Within PBE, Ni6MoSi6 (P6/mmm, hexagonal) (-1.2% (0001) biaxial strain) is found to have a lowest optical phonon at the zone centre (negative if imaginary) of -68.24 cm⁻¹. Within HSE06@PBE, Sn3SiO8 (R-3) (+2.4% biaxial strain in the (0001) plane, other dimensions held) is found to have a calculated smallest direct gap of 2.439 eV. HfTlAlBi2 (P-4m2, tetragonal) (-1.6% (100) biaxial strain) was studied in PBEsol, where its lattice constant c equals 8.822 Å, its density equals 9.079 g/cm³, its mean distance to the nearest neighbour equals 2.968 Å, its shortest distance from Bi to its first shell of neighbours equals 2.929 Å, its longest distance from Bi to its first shell of neighbours equals 3.120 Å and its strain normal to the (100) plane equals 1.312 %. SrNi5P3 (Cmcm, orthorhombic) was studied in PBE, where its magnetic moment equals 0.00 μB/atom. BaPbSn2O6 (P4/mmm) was studied in MACE-MPA-0 (machine-learned potential), where its volume equals 14.3 Å³/atom. Experiment gives Ge (Fd-3m) a Poisson's ratio of 0.207 (isotropic average of measured elastic constants), a longitudinal speed of sound of 5400 m/s, or 5.4 km/s and a transverse speed of sound of 3.26 km/s. Experiment gives Ge (diamond, Fd-3m) a Vickers hardness of 780 kgf/mm². ST12 Ge was studied in GFN1-xTB (tight binding), where its elastic constant C33 equals 77.97 GPa, its elastic constant C44 equals 38.80 GPa, its Poisson's ratio (Hill average) equals 0.234, its Vickers hardness (empirical estimate) equals 5.730 GPa, its longitudinal speed of sound in a polycrystal equals 4.501 km/s and its transverse speed of sound in a polycrystal equals 2.653 km/s. Within PBE, Mn3Fe2Ni (Pmm2, orthorhombic) (remark: doubtful) is found to have a calculated band gap of 0.00 eV. Within PBEsol, Al3As2Sb (Imm2, orthorhombic) (remark: doubtful) is found to have a mean electronic relative permittivity of 10.59. Ta3Nb2N5 (Cm, monoclinic) was studied in PBEsol, where its volume equals 10.6 Å³/atom. A 2D form of TaInPBr (in the unit cell of TaInPI) was studied in HSE03, where its calculated band gap equals 0.00 eV. Within PBE+D3, a 2D form of H2ZnO2 (+2% in-plane biaxial strain) (remark: without LO-TO splitting) is found to have a highest zone-center phonon of 3681 cm-1. In experiments on Nb3Si (Pm-3m), the volume is 18.79 Å³/atom (diffraction). L12 Nb3Si was studied in PBE, where its volume equals 16.8 Å³/atom. rock-salt ScS (Fm-3m) (+1% biaxial strain in the (001) plane) was studied in WC, where its lowest optical phonon at the zone centre (negative if imaginary) equals 303.6 cm⁻¹. Within PBE, Sc2MnRh5B2 (P4/mbm) is found to have a formation energy of -0.75 eV/atom. Within PET-MAD-S 1.6 (machine-learned potential), Ti2AlC MAX phase (P63/mmc) is found to have a volume of 13.9 Å³/atom. ZrNbMoN3 (P21/m, monoclinic) (+1% uniaxial deformation along [001]) was studied in PBEsol, where its volume equals 10.6 Å³/atom. Within HSE06, a 2D form of W2Se3Te (remark: doubtful) is found to have an electron affinity of 3.26 eV. Within rSCAN, CdMn2O3 (C2/m) (spins ferromagnetic) is found to have a magnetic moment of 1.67 μB/atom. Within SevenNet-l3i5 (machine-learned potential), CeNO4 (I41/amd) is found to have a lowest optical phonon at the zone centre (negative if imaginary) of 91.56 cm⁻¹. When unstrained SiC (alpha, wurtzite, P63mc) is measured, the electron mass is 0.6 m_e (300 K). 2H-SiC (+2.4% (10-10) biaxial strain) was studied in AM05, where its electron effective mass equals 0.36 m_e. TiBiFe2O6 (R3, rhombohedral) was studied in SevenNet-0 (machine-learned potential) (remark: not the ground state), where its shear modulus (Hill average) equals 37.80 GPa, its Young's modulus (Hill average) equals 101.9 GPa, its elastic constant C11 equals 198.5 GPa, its elastic constant C12 equals 106.5 GPa, its elastic constant C13 equals 73.66 GPa and its elastic constant C33 equals 133.7 GPa. Within r2SCAN, La4Y2O9 (C2/m, monoclinic) (-1.5% (100) biaxial strain) is found to have a volume of 15.2 Å³/atom. Within LDA, GaAl3P3As (R3m, rhombohedral) is found to have a calculated smallest direct gap of 1.667 eV. Within PBE, LiSnH3 (P4mm, tetragonal) (remark: doubtful: it relaxed to a cell whose proportions differ from the given one's by over 8%) is found to have a hole mass (harmonic mean over directions) of 0.114 m_e.